B1 Rh3 Zr1 (Pm3̄m, cubic) by GAM => volume per atom 14.0 A^3/atom
Sr2GeAl7 (P-4m2) by HSE06 hybrid DFT (remark: doubtful: it includes the strain energy of another functional's geometry) => heat of formation -0.24 eV per atom
Li (metallic lithium) (Im3̄m, cubic) by WC => density of electronic states g(E) within roughly 0.2 eV on either side of the Fermi level 0.483 states/eV per atom, mean Fermi speed 8.440 10⁵ m/s, directionally averaged bare plasma frequency 6.654 eV, orientation-averaged ρλ product 9.645 10⁻¹⁶ Ω m²; vs experiment: plasma energy 6.4 eV (Drude fit to optical data)
ordered K₁.₅Na₀.₅S (P4̄m2, tetragonal) by DFT (PBEsol) (remark: without LO-TO splitting) => top zone-centre optical mode 203 1/cm
Ag1 Lu1 Zn2 (Fm3̄m, cubic) by HSE06 hybrid DFT => density of electronic states g(E) within roughly 0.2 eV on either side of the Fermi level 0.310 states/eV per atom, mean Fermi speed 7.897 10⁵ m/s
AgBC4N4 (P-43m), -2% uniaxial strain along [001] by r2SCAN meta-GGA => volume per atom 18.9 A^3/atom
Al4 As1 In2 P3 Sb2 (C2, monoclinic) by PET-OMat-S+D3(BJ) (machine-learned potential) => heat of formation -0.25 eV per atom
Au2 Pd1 Zn1 (P4mm, tetragonal) by PET-OMat-S (machine-learned potential) => heat of formation -0.26 eV per atom